DFT results

DFT (PBEsol) predicts that diamond-cubic Ge (space group Fd-3m) has a Vickers hardness (empirical model) of 7.231 GPa, a longitudinal sound speed in the polycrystalline material of 4.989 km s⁻¹, a transverse sound velocity vt of the polycrystalline aggregate of 3.009 km s⁻¹ and a θD from the mean sound velocity of 349.3 K. In experiments on it, the microindentation hardness is 800 kgf/mm² (single crystal), the longitudinal speed of sound is 5400 m/s, the transverse speed of sound is 3.207 km/s (cubic, 0 K) and the Debye temperature is 360 K (diamond, mean value).
PET-OMat-S (machine-learned potential) predicts that In3GaP4 (space group P-43m) has a Vickers hardness (empirical model) of 5.069 GPa, a longitudinal sound speed in the polycrystalline material of 4.898 km s⁻¹, a transverse sound velocity vt of the polycrystalline aggregate of 2.739 km s⁻¹ and a θD from the mean sound velocity of 310.6 K.
PBE+D3 predicts that zinc-blende GaSb (space group F-43m) has a Vickers hardness (empirical model) of 4.571 GPa, a longitudinal sound speed in the polycrystalline material of 4.056 km s⁻¹, a transverse sound velocity vt of the polycrystalline aggregate of 2.374 km s⁻¹ and a θD from the mean sound velocity of 253.4 K. Experiment gives it a Knoop hardness of 450 kgf/mm² (25 g load, orientation-dependent), a longitudinal speed of sound of 4.3 km/s, a transverse speed of sound of 2.52 km/s and a Debye temperature of 269 K (zincblende, calorimetric, low-temperature limit).
DFT (PBE) predicts that gray tin (Sn) has a Vickers hardness (empirical model) of 3.175 GPa, a longitudinal sound speed in the polycrystalline material of 3.462 km s⁻¹, a transverse sound velocity vt of the polycrystalline aggregate of 1.974 km s⁻¹ and a θD from the mean sound velocity of 196.8 K. Experiment gives Sn (Fd-3m) a Debye temperature of 210 K (gray). Experiment gives Sn (I41/amd) a Vickers hardness of 5 kgf/mm² (typical value) and a transverse speed of sound of 1670 m/s (298 K, rolled). Experiment gives Sn (phase not stated) a longitudinal speed of sound of 3.32 km/s (bulk (plate) velocity).
DFT (PBE) predicts that Al4PN3 (space group P-43m) has a Vickers hardness (empirical model) of 12.92 GPa, a longitudinal sound speed in the polycrystalline material of 9.426 km s⁻¹, a transverse sound velocity vt of the polycrystalline aggregate of 5.414 km s⁻¹ and a θD from the mean sound velocity of 764.1 K.
MACE-MPA-0 (machine-learned potential) gives zinc-blende GaN (space group F-43m) a Vickers hardness (empirical model) of 14.78 GPa, a longitudinal sound speed in the polycrystalline material of 6.901 km s⁻¹, a transverse sound velocity vt of the polycrystalline aggregate of 4.055 km s⁻¹ and a θD from the mean sound velocity of 589.8 K. Measurements on it find a Knoop hardness of 1830 kgf/mm² (zincblende). Measurements on GaN (P63mc) find a transverse speed of sound of 4.444 km/s (single crystal, average of measured single-crystal elastic constants) and a Debye temperature of 592 K (calorimetric, T→0 limit from published cryogenic heat capacities). Measurements on GaN (wurtzite, P63mc) find a longitudinal speed of sound of 8 km/s.
MACE-MPA-0 (machine-learned potential) gives ordered Sn0.125Ge0.875 (space group P-43m) a Vickers hardness (empirical model) of 4.923 GPa, a longitudinal sound speed in the polycrystalline material of 4.528 km s⁻¹, a transverse sound velocity vt of the polycrystalline aggregate of 2.486 km s⁻¹ and a θD from the mean sound velocity of 283.4 K.
PET-MAD-S 1.6+D3(BJ) (machine-learned potential) predicts that AlSb (space group F-43m) has a Vickers hardness (empirical model) of 3.963 GPa, a longitudinal sound speed in the polycrystalline material of 4.534 km s⁻¹, a transverse sound velocity vt of the polycrystalline aggregate of 2.487 km s⁻¹ and a θD from the mean sound velocity of 268.4 K. When it is measured, the Knoop hardness is 4 GPa, the longitudinal speed of sound is 4.91 km/s, the transverse speed of sound is 2.84 km/s and the Debye temperature is 292 K.
DFT-LDA gives InSb-I a Vickers hardness (empirical model) of 3.221 GPa, a longitudinal sound speed in the polycrystalline material of 3.580 km s⁻¹, a transverse sound velocity vt of the polycrystalline aggregate of 1.913 km s⁻¹ and a θD from the mean sound velocity of 197.0 K. When it is measured, the microindentation hardness is 225 kgf/mm² (zinc blende, 20 g load, PMT-3 microhardness tester), the longitudinal speed of sound is 3.66 km/s (298 K), the transverse speed of sound is 1.91 km/s (293 K) and the Debye temperature is 200 K (zincblende, from elastic constants).
MACE-MPA-0 (machine-learned potential) predicts that SnC7 (space group P-43m) has a Vickers hardness (empirical model) of 18.45 GPa, a longitudinal sound speed in the polycrystalline material of 8.306 km s⁻¹, a transverse sound velocity vt of the polycrystalline aggregate of 4.724 km s⁻¹ and a θD from the mean sound velocity of 792.2 K.
DFT (PBEsol) predicts that Si-III (remark: doubtful) has a Vickers hardness (empirical model) of 9.980 GPa, a longitudinal sound speed in the polycrystalline material of 8.348 km s⁻¹, a transverse sound velocity vt of the polycrystalline aggregate of 5.051 km s⁻¹ and a θD from the mean sound velocity of 634.2 K. In the lab, it shows a Debye temperature of 517 K (polycrystal, calorimetric, low-temperature heat capacity). In the lab, Si (Fd-3m) shows a microindentation hardness of 1150 kgf/mm², or 11.28 GPa, a longitudinal speed of sound of 9.04 km/s and a transverse speed of sound of 5.35 km/s (298 K, isotropic average from elastic moduli).
PET-MAD-S 1.6+D3(BJ) (machine-learned potential) predicts that zinc-blende SnC has a Vickers hardness (empirical model) of 12.92 GPa, a longitudinal sound speed in the polycrystalline material of 6.079 km s⁻¹, a transverse sound velocity vt of the polycrystalline aggregate of 3.545 km s⁻¹ and a θD from the mean sound velocity of 465.2 K.